We ran GGA-PBEsol on BrCs3I2 (I4/mmm) (-0.75% equibiaxial strain in (001)) and found that its lowest Γ-point phonon frequency excluding acoustic modes (imaginary reported as negative) is 15.88 cm⁻¹ and its one-third of the trace of the high-frequency dielectric tensor is 2.825.
Experiment gives unstrained TiO2 (I41/amd) a volume of 11.36 Å³/atom (diffraction). When anatase TiO2 (I41/amd) (-3% biaxial strain in the (100) plane) is calculated with optB86b-vdW, the volume per atom is 11.1 Å³/atom.
We ran MACE-MPA-0 (machine-learned potential) on GaKOSe (Pmm2) and found that its formation energy per atom is -1.26 eV/atom.
We ran r²SCAN on inverse Heusler AlCoMn2 (F-43m) (remark: doubtful; without LO-TO splitting) and found that its highest phonon wavenumber at q = 0 (without LO–TO splitting) is 335 cm⁻¹.
When Mg2HgZnO4 (P4/mmm) is calculated with GGA-PBEsol, the average DOS within approximately ±0.2 eV of the Fermi level is 0.102 states/eV per atom.
When KSb2 (Fd-3m) is calculated with r²SCAN, the volume per atom is 32.3 Å³/atom.
When O6TeTiZn (Cm) is calculated with LDA, the CBM effective mass is 0.50 m₀.
We ran LDA+SOC on CdNiPd2 (Pmm2) (spin-restricted) (remark: doubtful) and found that its average DOS within approximately ±0.4 eV of the Fermi level is 0.947 states/eV per atom.
We ran HSE on a sheet of Sn3SSe5 and found that its calculated band gap Eg is 1.53 eV.
We ran PET-OMat-S (machine-learned potential) on MoN2Nb (Pmm2) (-1.2% equibiaxial strain in (001)) and found that its ΔE vs. the undeformed cell is 6.902 meV atom⁻¹ and its direction-averaged in-plane stress σip (positive for tension) is -8.754 GPa.
We ran MACE-MPA-0 (machine-learned potential) on HfMoN2 (P-3m1) and found that its volume per atom is 11.3 Å³/atom.
We ran GGA-PBE on HfO6Si2 (C222) (remark: doubtful) and found that its orientationally averaged effective hole mass (harmonic average) is 1.990 m₀.
When ordered Hf0.5Ti1.5N (Amm2) (+0.5% equibiaxial strain in (010)) is calculated with GGA-PBEsol, the longest N–neighbour distance in the first coordination sphere is 2.203 Å and the strain perpendicular to the (010) plane is -0.265 %.
When MgHg3ZnTe5 (Imm2) (-0.75% biaxial strain in the (100) plane) is calculated with PET-OMAD-S (machine-learned potential), the ΔE vs. the undeformed cell is 0.722 meV atom⁻¹ and the direction-averaged in-plane stress σip (positive for tension) is -0.471 GPa.
We ran PET-OMat-S (machine-learned potential) on In2NiZn (P-3m1) and found that its bulk modulus is 62 GPa.
Experiment gives ErGa2 (P6/mmm) a = 4.23, c = 4 Å (diffraction). We ran GGA-PBEsol on ErGa2 (P6/mmm) and found that its cell parameter a is 4.369 Å, its unit-cell edge length c is 3.527 Å, its theoretical density is 8.734 g cm⁻³, its average nearest-neighbour interatomic distance is 2.708 Å, its min. Ga–1NN distance is 2.523 Å and its longest Ga–neighbour distance in the first coordination sphere is 2.523 Å.
When Ba2O6SnTi (P4/mmm) (uniaxial strain ε = -0.5% along [100]) is calculated with GGA-PBEsol, the volume per atom is 13.4 Å³/atom.
When Cl6O4PbZr3 (Fm-3m) (at p = 12 GPa) is calculated with GGA-PBEsol, the CBM effective mass is 0.48 m₀.
When ordered Fe2As0.5P0.5 (P4mm) (+2.4% equibiaxial strain in (001)) is calculated with GGA-PBEsol, the total magnetic moment per atom is 0.00 μB/atom.
We ran r²SCAN on Ti2GeSiO8 (C2/m) and found that its orientationally averaged effective hole mass (harmonic average) is 1.735 m₀.
When MnFeSb2O6 (Cm) is calculated with GGA-PBE, the average DOS within approximately ±0.2 eV of the Fermi level is 0.332 states/eV per atom, the spin polarization near the Fermi level is -56.00 % and the largest single-site spin moment (m_max) is 3.558 Bohr magnetons.
When SbNbO4 (Cmmm) (at 12 GPa) is calculated with r²SCAN, the lowest Γ-point phonon frequency excluding acoustic modes (imaginary reported as negative) is -216.3 cm⁻¹.
We ran GGA-PBEsol on GeO6Si2 (C222) (+1.5% equibiaxial strain in (001)) and found that its calculated band gap Eg is 4.52 eV.
We ran MACE-MPA-0 (machine-learned potential) on Cu2LiNaO4 (P-1) (+0.5% equibiaxial strain in (010)) and found that its ΔE vs. the undeformed cell is 0.205 meV atom⁻¹ and its direction-averaged in-plane stress σip (positive for tension) is 0.583 GPa.
We ran PBE+D3(BJ) on rock-salt SnSb (Fm-3m) (+2.4% biaxial strain in the (001) plane, other dimensions held) (remark: without LO-TO splitting) and found that its highest phonon wavenumber at q = 0 (without LO–TO splitting) is 95 cm⁻¹.
When N2TaV (Pmm2) is calculated with r²SCAN, the average DOS within approximately ±0.2 eV of the Fermi level is 0.070 states/eV per atom.
When BaTiO3 (P4mm) is measured, the band gap is 3.3 eV (n-type). We ran GW (G0W0 from PBE) on barium metatitanate (Pm) (+1% equibiaxial strain in (001)) and found that its calculated band gap Eg is 3.21 eV.
We ran GGA-PBEsol on LuYIn2O6 (P3m1) (at 9 GPa) and found that its calculated band gap Eg is 1.90 eV.
When AlAs4Ga2In (Cm) (uniaxial ε_[001] = +1.5%, ε⊥ = 0) is calculated with LDA, the calculated band gap Eg is 0.36 eV.
When PdSi (Pnma) is measured, the volume is 14.65 Å³/atom (diffraction). We ran PET-OMat-S (machine-learned potential) on MnP-type palladium monosilicide (Pnma) and found that its volume per atom is 15.1 Å³/atom.
We ran GGA-PBEsol on TaW2Re (F-43m) and found that its formation energy per atom is -0.14 eV/atom.
When BiLiO6Ti2 (R3) (-2% equibiaxial strain in (0001)) is calculated with HSE, the calculated band gap Eg is 3.89 eV.